According to r2SCAN+U+rVV10, Rb₂FeCrBr₆ (Cc) has a volume of 29.7 Å³ per atom.
At the DFT-r2SCAN level, URhSi (Pnma) shows a largest atomic moment of 2.24 μB, a magnetisation of 0.00 T, a size of the spin polarisation at Fermi level of 0.0 % and a lead of parallel spins over the best other order of -33 meV per magnetic atom. In experiments on URhSi (Pnma), the ordered moment is 0.5 μB (for U) and the saturation moment per atom is 0.1903 μB (single crystal, 2 K, SQUID magnetometry).